In3Ga3PAs5 in Pmm2 by DFT (r2SCAN) => atomic volume 25.1 Å3/atom
IrNiSi4 in P4/mmm by HISS => atomic volume 13.8 Å3/atom
zinc-blende MgSe in F-43m, +1.6% biaxial strain in the (001) plane by DFT (r2SCAN) => atomic volume 26.4 Å3/atom
LuSc3Zn2In2 in I4mm by r2SCAN+D3(BJ)-ATM => atomic volume 20.6 Å3/atom
ordered Ba0.5Ca0.5F in R-3m, uniaxially strained by -0.8% along [11-20] by DFT (r2SCAN) => atomic volume 26.2 Å3/atom
Sn5C4Si3 in P3m1 by DFT-PBEsol => atomic volume 17.4 Å3/atom
V4Mo in R-3m, under an applied pressure of 16 GPa by hybrid DFT (HSE06) => atomic volume 12.6 Å3/atom
ordered Rb0.5Cs0.5ZnAs0.25P0.75 in Cm by PET-MAD-S 1.6 (machine-learned potential) => atomic volume 27.6 Å3/atom
HfSc2Ru3 in P4/mmm by MS1 => atomic volume 16.5 Å3/atom
La2NiP2 in I4/mmm, biaxially strained by +1.5% in the (100) plane by DFT-PBEsol => atomic volume 24.2 Å3/atom
Sr2MnO2Cl2 in I4/mmm, uniaxially strained by +1.6% along [001] by hybrid DFT (HSE06) => atomic volume 19.0 Å3/atom
Ta2Ni in Fmmm by N12 => atomic volume 15.2 Å3/atom [measured: Ta2Ni (I4/mcm): volume 15.55 Å³/atom (diffraction)]
SbGaN2 in R3m by PET-MAD-S 1.6 (machine-learned potential) (remark: doubtful: it relaxed to a cell whose proportions differ from the given one's by over 8%) => atomic volume 15.8 Å3/atom
ordered Ta0.5Nb0.5SiC2 in P3m1 by MS-PBEl => atomic volume 12.3 Å3/atom
TiNi2Si2 in Fmmm by MS-B86bl => atomic volume 12.8 Å3/atom
ScPt5P in P4/mmm by DFT-PBEsol => atomic volume 15.3 Å3/atom
Rb2Ba2BiSb in P-4m2 by PBE0 => atomic volume 50.4 Å3/atom
SrMgAuGa in R3m by DFT (LDA) => atomic volume 23.6 Å3/atom
InSbCl6 in P312 by rVV10 => atomic volume 28.4 Å3/atom
CaMgPb in Pnma by DFT (r2SCAN) => atomic volume 27.7 Å3/atom
Ca2Au in Cmce by PET-OMat-S (machine-learned potential) => atomic volume 34.5 Å3/atom
Cu2CdSnSe3Te in Cm, biaxially strained by -1.5% in the (010) plane by PET-OMAD-S+D3(BJ) (machine-learned potential) => atomic volume 24.0 Å3/atom
SiO2 in I-42d by WC => atomic volume 13.9 Å3/atom [measured: SiO2 (P3221): volume 13.03 Å³/atom (diffraction)]
Rb2PdH6 in Fm-3m, under an applied pressure of 3 GPa by DFT-PBEsol => atomic volume 14.5 Å3/atom
zinc-blende CdS in F-43m, biaxially strained by -1% in the (110) plane by DFT (r2SCAN) => atomic volume 25.2 Å3/atom [measured: unstrained CdS (F-43m): volume 24.81 Å³/atom (diffraction)]
Cu2SnBr6 in R-3, under an applied pressure of 8 GPa by HSE06+D3 => atomic volume 21.5 Å3/atom
Hf2Ta2Al3 in P6/mmm by DFT (LDA) => atomic volume 16.8 Å3/atom
B4P2AsSb in Amm2, under an applied pressure of 5 GPa by PET-OMat-S (machine-learned potential) => atomic volume 13.4 Å3/atom
TiCuB in Cmcm by r2SCAN+D3(BJ) => atomic volume 10.6 Å3/atom
BeZnS2 in Pmc21 by DFT (r2SCAN) => atomic volume 16.9 Å3/atom
Sr2GaNbO6 in I4/m by DFT (LDA) => atomic volume 11.8 Å3/atom
ScGaAlN3 in I4mm, -0.8% uniaxial strain along [001] by vdW-DF-C09 => atomic volume 9.9 Å3/atom